First-principles data

Compound; Space group; Case; Method; Remark; Result; observed
MnIn2HfO6; R3; neutral In-site vacancy (V_In) (site 2 of 2), periodic cell with 40 atoms; PBEsol0; doubtful; theoretical widest gap near the Fermi level 2.636 eV; -
Lu2GeSiO7; Cm; Sn replacing Si (Sn_Si), substituted fraction x = 1/4; MN15; -; "theoretical widest gap near the Fermi level 7.065 eV; theoretical gap between filled and empty levels 7.065 eV"; -
BaTiAs2O8; C2/m; -; LDA+U; -; "theoretical widest gap near the Fermi level 2.847 eV; theoretical gap between filled and empty levels 2.847 eV"; -
ordered In0.5Al0.5BN2; Pm; neutral Al on the In site (Al_In), periodic cell with 32 atoms; PBE0; -; "theoretical widest gap near the Fermi level 4.643 eV; theoretical gap between filled and empty levels 4.643 eV"; -
ZrTiGe2O8; P2; neutral O vacancy (next to 2 Ge and 1 Zr), 24-atom cell; DFT (PBEsol); -; "theoretical widest gap near the Fermi level 1.961 eV; theoretical gap between filled and empty levels 1.961 eV"; -
ordered Mg0.375Cd0.25Zn0.375S; Pm; P replacing S (P_S) (site 6 of 8), substituted fraction x = 1/16; B3PW91; doubtful: a missing or small moment may come from starting with too little spin, or none; "theoretical widest gap near the Fermi level 2.360 eV; theoretical gap between filled and empty levels 0.000 eV; net spin moment of the cell 0.000 μB; largest spin moment on one atom 0.000 μB"; -
InAl4N5; Imm2; neutral N vacancy (next to 3 Al and 1 In), 50-atom cell; DD-r2SCANH; -; "theoretical widest gap near the Fermi level 2.382 eV; theoretical gap between filled and empty levels 1.700 eV; net spin moment of the cell 1 μB; largest spin moment on one atom 0.073 μB"; Al0.8In0.2N (alloy, P63mc): band gap = 4.44 eV (film, in the basal plane, 300 K, spectroscopic ellipsometry)
MgNiO2; Pmmm; Mn replacing Ni (Mn_Ni), substituted fraction x = 1/8; HSE06 hybrid DFT; -; "theoretical widest gap near the Fermi level 3.521 eV; theoretical gap between filled and empty levels 3.521 eV; net spin moment of the cell 3 μB; largest spin moment on one atom 4.331 μB"; -